{"compound": "monoclinic Mo1 O4 W1", "space_group": "Cm, no. 8", "system": "nanosheet, 1 layer", "method": "PBE+D3(BJ)", "ionisation energy [eV]": 6.57}
{"compound": "tetragonal F1 P1 Pb1 Zn1", "space_group": "P4/nmm, no. 129", "method": "SevenNet-l3i5 (machine-learned potential)", "elastic constant C44 [GPa]": 5.12, "VRH Poisson's ratio": 0.409}
{"compound": "orthorhombic Cd1 Ga1 In1 Se4", "space_group": "P222, no. 16", "method": "LDA", "electron effective mass [m₀]": 0.11}
{"compound": "monoclinic Al3 N5 Sc1 Y1", "space_group": "Cm, no. 8", "method": "SevenNet-0 (machine-learned potential)", "highest zone-center phonon frequency of the computed cell [1/cm]": 674.5}
{"compound": "monoclinic Ge2 Sn1 Te3", "space_group": "Cm, no. 8", "method": "HSE06@PBE", "computed band gap Eg [eV]": 0.51}
{"compound": "monoclinic Al2 Ga1 In2 P5", "space_group": "Cm, no. 8", "method": "PBE", "remark": "without LO-TO splitting", "top zone-centre optical mode [1/cm]": 416}
{"compound": "trigonal Au2 Cu1 Sn3", "space_group": "P-3m1, no. 164", "system": "antimony replacing tin (site 1 of 3), 16.7% Sb", "method": "RPBE", "electronic DOS in a window of about ±0.4 eV centered on the Fermi energy [states/eV per atom]": 0.390}
{"compound": "trigonal Al2 Ni3 Ti1", "space_group": "P-3m1, no. 164", "method": "PET-OMat-S (machine-learned potential)", "G_VRH [GPa]": 58.79, "Young's modulus (Voigt–Reuss–Hill average) [GPa]": 157.0, "elastic constant C11 [GPa]": 262.6, "elastic constant C12 [GPa]": 121.5, "elastic constant C13 [GPa]": 95.06, "elastic constant C33 [GPa]": 283.6}
{"compound": "trigonal Os1 P1 Zr1", "space_group": "P31m, no. 157", "system": "selenium replacing phosphorus (next to 6 Os and 3 Zr), 1 in 9", "method": "r²SCAN", "unit-cell parameter a [angstrom]": 6.417, "unit cell dimension c [angstrom]": 3.924, "average distance from the dopant site to its 9 nearest neighbors [angstrom]": 2.636, "change in average atomic volume [%]": 1.214}
{"compound": "orthorhombic Ag1 Al3", "space_group": "Cmmm, no. 65", "system": "indium replacing aluminum (next to 4 Ag and 8 Al), 1 in 24", "method": "MACE-MPA-0 (machine-learned potential)", "ΔE_sub [eV]": 0.46}
{"compound": "orthorhombic Ag2 Au3", "space_group": "Immm, no. 71", "method": "PBEsol", "electronic DOS in a window of about ±0.2 eV centered on the Fermi energy [states/eV per atom]": 0.247}
{"compound": "monoclinic Al3 Ga1 In2 N6", "space_group": "Cm, no. 8", "system": "neutral aluminum vacancy (site 1 of 3), 36-atom cell", "method": "PBEsol", "remark": "doubtful", "net spin magnetic moment per cell [μ_B]": 2.999}
{"compound": "trigonal Ge1 Sn1", "space_group": "P3m1, no. 156", "system": "neutral germanium vacancy (site 3 of 4), 32-atom cell, Ge-rich", "method": "PBE", "remark": "doubtful: it includes the strain energy of another functional's geometry", "defect formation enthalpy ΔHf [eV]": 0.66}
{"compound": "hexagonal Ba1 Bi1 Li1(11-20)", "space_group": "P-6m2, no. 187", "system": "12.1 Å film", "method": "PBE", "remark": "doubtful: it includes the strain energy of another functional's geometry", "surface energy γ [J/m^2]": 0.61}
{"compound": "ZrTiSi2", "space_group": "Pmn21", "system": "(010) surface, 20.3 Å film", "method": "PBE", "electron work function [eV]": 2.62}
{"compound": "Al5P2As3", "space_group": "I-4m2", "system": "(100) surface, 4.0 Å film", "method": "HSE06", "computed band gap Eg [eV]": 2.80}
{"compound": "trigonal Y2CH2", "space_group": "P-3m1, no. 164", "method": "PBEsol", "unit-cell parameter a [angstrom]": 3.622, "unit cell dimension c [angstrom]": 5.926, "calculated density [g cm⁻³]": 4.731, "average nearest-neighbor distance ⟨dNN⟩ [angstrom]": 2.324, "minimum atomic pair distance r_min [angstrom]": 2.283, "measured": "a = 3.656, c = 5.997 Å (diffraction)"}
{"compound": "tetragonal H1 La1 S1(100)", "space_group": "P4/nmm, no. 129", "system": "16.3 Å film", "method": "PBE", "electron affinity [eV]": 3.14}
{"compound": "tetragonal Ge1 Hf2 O8 Si1", "space_group": "I-4, no. 82", "system": "neutral oxygen vacancy (next to 1 Ge), 24-atom cell", "method": "PBEsol", "maximum host-atom displacement [angstrom]": 0.346}
{"compound": "ZrSn3O8", "space_group": "R-3", "method": "PET-OMAD-S (machine-learned potential)", "K0 [GPa]": 213}
{"compound": "monoclinic Nb1 P2 Ta1", "space_group": "Pc, no. 7", "method": "PET-OMAD-S (machine-learned potential)", "G_VRH [GPa]": 101.2, "Young's modulus (Voigt–Reuss–Hill average) [GPa]": 257.6, "highest zone-center phonon frequency of the computed cell [1/cm]": 396.8, "mixing energy relative to NbP and TaP in the I41md structure [meV/atom]": -2.270}
{"compound": "Ti2N2O", "space_group": "Cmc21", "method": "SevenNet-0 (machine-learned potential)", "cell volume per atom [Å3/atom]": 16.5}
{"compound": "hexagonal niobium phosphide(11-20)", "space_group": "P-6m2, no. 187", "system": "8.3 Å film", "method": "PBE", "average nearest-neighbor distance ⟨dNN⟩ [angstrom]": 2.493, "vertical distance between the film's topmost and bottommost nuclei [angstrom]": 6.638, "minimum atomic pair distance r_min [angstrom]": 2.451}
{"compound": "rhombohedral C1 Ga4", "space_group": "R-3m, no. 166", "method": "PBEsol", "remark": "doubtful: it includes the strain energy of another functional's geometry", "ΔHf [eV per atom]": 0.32}